1. epsilon-Ti2N in P42/mnm: optB88-vdW computed band-gap energy 0.00 eV
2. Ag₂KSbSe₄ in I-42m, tetragonal: HSE06 hybrid DFT computed band-gap energy 1.09 eV
3. orthorhombic ZnGeN₂, +2.25% biaxial strain in the (001) plane: HSE06 hybrid DFT computed band-gap energy 3.07 eV [lab value: unstrained ZnGeN2 (Pna21): band gap = 3.2 eV]
4. WTaSe₃Te in P3m1, trigonal, +3% shear strain between [0001] and [1-100]: r2SCAN+D3(BJ) computed band-gap energy 0.00 eV
5. Mg6SSe2Te3 in Pm, -2.4% biaxial strain in the (100) plane: PBE0 computed band-gap energy 3.36 eV
6. SnPtIrSc in I-4m2, tetragonal: OFR2 computed band-gap energy 0.00 eV
7. SnVZr in P4/nmm, tetragonal, on the lattice of ZrTiSn: HSE06 hybrid DFT computed band-gap energy 0.00 eV
8. Ti3P4 in Pnma: HSE06 hybrid DFT computed band-gap energy 0.00 eV
9. SnZrSr₂O₆ in Pm, monoclinic: r2SCANh computed band-gap energy 4.24 eV
10. MoB₃ in R-3m, rhombohedral, +1.6% biaxial strain in the (0001) plane: HSE06 hybrid DFT computed band-gap energy 0.00 eV
11. antiperovskite Sr₃NSb in Pm-3m, cubic: HSE06 hybrid DFT computed band-gap energy 0.95 eV [lab value: optical gap = 1.15 eV (at an unstated temperature, by diffuse reflectance, on a powder)]
12. InNaI₄ in I-4, tetragonal: HSE06 hybrid DFT computed band-gap energy 3.89 eV
13. Zn₂CdBeTe₄ in R3m, rhombohedral: r2SCAN+D3(BJ)-ATM+SOC computed band-gap energy 1.37 eV
14. AlAg₂Sr in R3m, rhombohedral: HSE06 hybrid DFT computed band-gap energy 0.00 eV
15. TiSnS3Se in C2/m: HSE06 hybrid DFT (remark: doubtful) computed band-gap energy 0.38 eV
16. rocksalt MgSe, +1.5% biaxial strain in the (110) plane: GGA-PBEsol computed band-gap energy 1.62 eV [lab value: unstrained MgSe (zincblende, F-43m): band gap = 4.0 eV]
17. BiSnAg in F-43m, cubic: sX-LDA computed band-gap energy 0.00 eV
18. AlAuS₂ in I-42d, tetragonal: DSH computed band-gap energy 2.31 eV
19. alpha-Sn: TM computed band-gap energy 0.00 eV [lab value: band gap = 0.0 eV (α, 0 K)]
20. W₃Se₂Te₄ in P-6m2, hexagonal: HISS computed band-gap energy 0.59 eV
21. h-BN, -2.4% biaxial strain in the (0001) plane: HSE06 hybrid DFT computed band-gap energy 5.63 eV [lab value: unstrained BN (hexagonal, P63/mmc): band gap = 5.96 eV]
22. In₃Cu₃Au₂AgY₃ in Imm2, orthorhombic: HSE06 hybrid DFT computed band-gap energy 0.00 eV
23. AgTi₂ in I4/mmm, tetragonal, -1.5% uniaxial strain along [001], other dimensions held: TM computed band-gap energy 0.00 eV
24. Y₄Te₃Se₅ in Fmm2, orthorhombic: optPBE-vdW computed band-gap energy 0.00 eV